Calculated properties

Compound, Symmetry, Case, Functional, Result, experimental value
Z-phase TaCrN, P4/nmm, -, r2SCAN meta-GGA, formation enthalpy -0.82 eV/atom, -
calcite-type AlBO3, R-3c, -, r2SCAN meta-GGA, cell volume per atom 7.9 Å³ per atom, volume 7.91 Å³/atom (diffraction)
cesium indium vanadium sulfide (CsIn2VS4), I-42m, -, DFT (PBE), calculated band gap Eg 1.69 eV, -
cesium thallium bismuth fluoride (Cs2TlBiF6), Fm-3m, -, DD-r2SCANH with spin-orbit coupling, calculated band gap Eg 4.24 eV, -
sodium tungsten technetium oxide (Na2WTcO6), C2/m, -, r2SCAN+U, cell volume per atom 11.3 Å³ per atom, -
sodium tungsten oxide (NaW2O6), Fm-3m, -, r2SCAN meta-GGA, density ρ 7.18 g/cm3; decomposition energy (negative if stable) 1 meV/atom; cohesive energy 6.12 eV/atom; density of states at the Fermi level 0.15 per eV per atom, -
rubidium lithium yttrium sulfide (RbLiY2S4), R-3m, -, HSE06 hybrid DFT, calculated minimum direct band gap 3.91 eV, -
Li2Zn2O3, C2, -, r2SCAN meta-GGA, density ρ 4.59 g/cm3; cohesive energy 3.80 eV/atom, -
palladium tin fluoride (PdSnF8), Imm2, -, HSE06 hybrid DFT, cell volume per atom 13.5 Å³ per atom, -
manganese nickel germanide (Mn2Ni3Ge3), P63/mcm, -, DFT (PBEsol), largest atom-resolved magnetic moment 2.77 μ_B; saturation magnetic polarisation Js 0.00 T; magnitude of the spin polarisation of the Fermi-level density of states 0.0 %; energy of the lowest non-ferromagnetic order relative to the ferromagnetic state -14 meV per magnetic atom, -
C5H3NCl4, P1, nonmagnetic calculation, r2SCAN+D4, formation enthalpy -0.07 eV/atom, -
CaNi5 intermetallic, P6/mmm, -, DFT (PBE), largest atom-resolved magnetic moment 0.52 μ_B; saturation magnetic polarisation Js 0.32 T; magnitude of the spin polarisation of the Fermi-level density of states 63 %; energy of the lowest non-ferromagnetic order relative to the ferromagnetic state 10 meV per magnetic atom, -